With MACE-MPA-0 (machine-learned potential), we obtain for CrNb2CN2 (space group Imm2) an atomic volume of 10.3 Å3/atom.

Calculations on Fe2CoPt (space group Cmcm) with PBEsol yield an atomic volume of 12.2 Å3/atom.

With GFN1-xTB (tight binding), we obtain for SnSi4C3Ge2 (space group R3m, #160) (under an applied pressure of 8 GPa) an atomic volume of 14.9 Å3/atom.

Calculations on SiGe (space group P63/mmc, #194) with PET-MAD-S 1.6 (machine-learned potential) yield an atomic volume of 17.7 Å3/atom.

With PBEsol, we obtain for TiCuPtAl (space group P4mm, #99) an atomic volume of 13.9 Å3/atom.

Experimentally, unstrained SiC (R3m) has a volume of 10.36 Å³/atom (diffraction). With PBEsol, we obtain for 4H-SiC ((0001) biaxial strain, ε = -3.6%) an atomic volume of 9.7 Å3/atom.

Calculations on Ag6MgO4 (space group P63mc) with PBE yield an atomic volume of 14.5 Å3/atom.

Calculations on Pd8Pb3Si (space group P-6m2) with PBEsol yield an atomic volume of 16.8 Å3/atom.

In the lab, unstrained SbSI (Pnma) shows a volume of 29.73 Å³/atom (diffraction). Calculations on paraelectric SbSI (-1.2% uniaxial deformation along [010]) with r²SCAN+rVV10 yield an atomic volume of 30.0 Å3/atom.

With SevenNet-l3i5 (machine-learned potential), we obtain for Ti2MoWCN (space group Imm2, #44) ((001) biaxial strain, ε = +0.5%) an atomic volume of 12.6 Å3/atom.

Measurements on Pt (Fm-3m) find a volume of 15.09 Å³/atom (diffraction). With MS2, we obtain for Pt an atomic volume of 14.9 Å3/atom.

With rev-vdW-DF2, we obtain for Li2PbSnS5 (space group P3m1, #156) an atomic volume of 20.6 Å3/atom.

With PBEsol, we obtain for SnCd2Se2Te (space group Immm, #71) an atomic volume of 25.0 Å3/atom.

With PET-OMat-S (machine-learned potential), we obtain for SnGe (space group P-6m2, #187) ((11-20) biaxial strain, ε = +3%) an atomic volume of 31.4 Å3/atom.

Calculations on MgCdTe2 (space group P3m1) with r2SCAN yield an atomic volume of 34.4 Å3/atom.

With PBE, we obtain for LuCu4Al8 (space group I4/mmm, #139) ((001) biaxial strain, ε = -0.5%) an atomic volume of 15.1 Å3/atom.